First-principles data

* RuCoSi in F-43m, No. 216: LDA mean atomic volume 13.1 Å3/atom
* osmium dioxide in P4₂/mnm, No. 136: MACE-MPA-0 (machine-learned potential) mean atomic volume 10.9 Å3/atom [measured: volume = 10.75 Å³/atom (diffraction)]
* NaAu2 in Fd-3m: PET-OMAD-S (machine-learned potential) mean atomic volume 19.7 Å3/atom [measured: volume = 20.16 Å³/atom (diffraction)]
* L21-TiNi₂Al: LDA mean atomic volume 12.0 Å3/atom
* rocksalt strontium sulphide: LDA mean atomic volume 25.7 Å3/atom [measured: volume = 27.27 Å³/atom (diffraction)]
* Al2PAs in P-4m2, +3% biaxial strain in the (001) plane: PET-MAD-S 1.6 (machine-learned potential) mean atomic volume 22.4 Å3/atom
* zincblende zinc sulphide, at 3 GPa: PBEsol mean atomic volume 18.5 Å3/atom [measured: ZnS (F-43m) at ambient pressure: volume = 19.84 Å³/atom (diffraction)]
* CdSnS₂ in P-6m2, No. 187: r2SCAN mean atomic volume 26.8 Å3/atom
* titanium monophosphide in P6₃/mmc, No. 194: PET-MAD-S 1.6 (machine-learned potential) (remark: doubtful: it relaxed to a cell whose proportions differ from the given one's by over 8%) mean atomic volume 15.4 Å3/atom
* lithium antimonide in Fm-3m, No. 225, -2.25% uniaxial strain along [111]: PBEsol mean atomic volume 16.7 Å3/atom [measured: unstrained Li3Sb (Fm-3m): volume = 17.64 Å³/atom (diffraction)]
* W₂Al₃ in I4/mmm, No. 139: PET-OMat-S (machine-learned potential) mean atomic volume 15.6 Å3/atom
* Ir3Pt in Pm-3m: PBEsol mean atomic volume 14.3 Å3/atom
* cubic rubidium sulphide, +0.8% biaxial strain in the (001) plane: PBE+D3(BJ) mean atomic volume 38.6 Å3/atom [measured: unstrained Rb2S (Fm-3m): volume = 37.31 Å³/atom (diffraction)]
* Ag₂AlInTe₄ in I-4, No. 82: PET-OMAD-S (machine-learned potential) mean atomic volume 31.6 Å3/atom
* α-zirconium in P6₃/mmc, No. 194, at 1.5 GPa: PBE mean atomic volume 23.0 Å3/atom [measured: Zr (P63/mmc) at ambient pressure: volume = 23.28 Å³/atom (diffraction)]
* ordered Sc₀.₅In₀.₅N in R3m, No. 160: PBEsol mean atomic volume 14.8 Å3/atom
* CuAu-ordered Ga2PAs in P-4m2, -3% biaxial strain in the (001) plane: LDA mean atomic volume 20.4 Å3/atom
* rhombohedral bismuth: PBE mean atomic volume 36.8 Å3/atom [measured: volume = 35.39 Å³/atom (diffraction)]
* rocksalt scandium mononitride: PBE mean atomic volume 11.5 Å3/atom [measured: volume = 10.94 Å³/atom (diffraction)]
* B2 LaZn: PBEsol mean atomic volume 25.1 Å3/atom [measured: volume = 26.37 Å³/atom (diffraction)]
* BeZnS₂ in P3m1, No. 156, +3% uniaxial strain along [0001]: WC mean atomic volume 17.0 Å3/atom
* magnesia: r2SCAN+rVV10 mean atomic volume 9.2 Å3/atom [measured: volume = 9.28 Å³/atom (77 K, diffraction)]
* AlBN₂ in P3m1, No. 156: AM05 mean atomic volume 8.2 Å3/atom
* body-centered cubic potassium metal: PBEsol (remark: doubtful) mean atomic volume 70.8 Å3/atom [measured: volume = 72.23 Å³/atom (78 K, diffraction)]
* ordered Sc₀.₅Ga₀.₅N in R-3m, No. 166, -1% biaxial strain in the (0001) plane: PBEsol mean atomic volume 10.1 Å3/atom
* titanium aluminide in P-3m1, No. 164: LDA mean atomic volume 16.0 Å3/atom
* rocksalt lanthanum phosphide, at 8 GPa: r2SCAN mean atomic volume 25.6 Å3/atom [measured: LaP (Fm-3m) at ambient pressure: volume = 27.18 Å³/atom (diffraction)]
* ordered Si₀.₈₇₅Ge₀.₁₂₅ in P-43m, No. 215: PBE mean atomic volume 20.8 Å3/atom
* Li₂ZnGe in F-43m, No. 216: PET-OMAD-S (machine-learned potential) mean atomic volume 14.0 Å3/atom [measured: volume = 14.28 Å³/atom (diffraction)]
* B1 lead(II) telluride: r2SCAN mean atomic volume 34.7 Å3/atom [measured: volume = 33.73 Å³/atom (diffraction)]
* MgCu₂Ge in Fm-3m, No. 225: MS2 mean atomic volume 13.9 Å3/atom
* fcc La in Fm-3m, -2% biaxial strain in the (001) plane: CHGNet 0.3.0 (machine-learned potential) mean atomic volume 37.5 Å3/atom [measured: unstrained La (Fm-3m): volume = 37.30 Å³/atom (diffraction)]